Calculated properties

r2SCAN predicts that ZnSc2Se4 in P63mc, no. 186 has a shear modulus G of 31 GPa and a Young's modulus E of 81 GPa.
r2SCAN predicts that the (410) facet of calcium ferrite-type strontium scandate has an E_surf of 1.39 J/m^2.
r²SCAN+rVV10 predicts that Sn(NO3)4 in P21/c, no. 14 has a shear modulus G of 7 GPa and a Young's modulus E of 19 GPa.
r²SCAN+U predicts that GdBi23Cu8O48 in C2, no. 5 (remark: the magnetic order is undecided) has a total magnetic moment per atom of 0.09 μB per atom.
r2SCAN gives Hf3Ti3BTe2 in P-62m, no. 189 (remark: the magnetic order is undecided) a largest atomic magnetic moment of 0.17 μB, a spontaneous magnetization of 0.06 T, a magnitude of the spin polarisation of the Fermi-level density of states of 37 % and an energy by which FM order is favored over the best competing order of 1 meV per magnetic atom.
r2SCAN gives Si16C15N in Pm, no. 6 an electron effective mass in the lightest direction of 0.27 m_e, an effective electron mass mn* in the direction of largest mass of 2.48 m_e, a vertical energy gap from the conduction band edge to the next band up of 0.05 eV, a minimum interband spacing to the next-higher band over near-edge electron states of 0.01 eV, an energy of the lowest opposite-spin conduction state above the conduction band minimum of 0.00 eV and a minimum eigenvalue of the hole effective-mass tensor of 0.37 m_e.
r2SCAN predicts that the (100) facet of Ba2TiTaO6 in Fm-3m, no. 225 has an E_surf of 1.22 J/m^2.
r2SCAN gives B35 iron germanide (remark: the magnetic order is undecided) a total magnetic moment per atom of 0.00 μB per atom. When FeGe (cubic B20, P213) is measured, the saturation moment per atom is 0.5 μB.
PBEsol predicts that Mg3Rh4Pd2Ga2Sb in I4/mmm, no. 139 has a ρ of 8.92 g/cm3 and a total DOS at the Fermi energy of 0.34 per eV per atom.
r2SCAN gives the (10-10) facet of Hf2AlN MAX phase (remark: on (10−10), O next to Hf, H to Al and Hf) a r²SCAN co-adsorption energy of adjacent H2O fragments of -2.33 eV.
r2SCAN gives HfFe2Si2 in I4/mmm, no. 139 an E_form of -0.49 eV atom⁻¹.
r2SCAN predicts that the (010) facet of CsAgZrS3 in P21/m, no. 11 has an E_surf of 0.34 J/m^2.
r2SCAN predicts that the (11-20) facet of wurtzite beryllium selenide has an ionization potential of 6.25 eV.
r2SCAN gives the (10-11) facet of RbErS2 in R-3m, no. 166 an E_surf of 0.56 J/m^2.
r2SCAN gives KSc3O5 in Pnma, no. 62 an E_form of -3.46 eV atom⁻¹.
r²SCAN+rVV10 predicts that the (001) facet of AgCu2NbTe4 in P-42m, no. 111 has an ionization potential of 4.46 eV.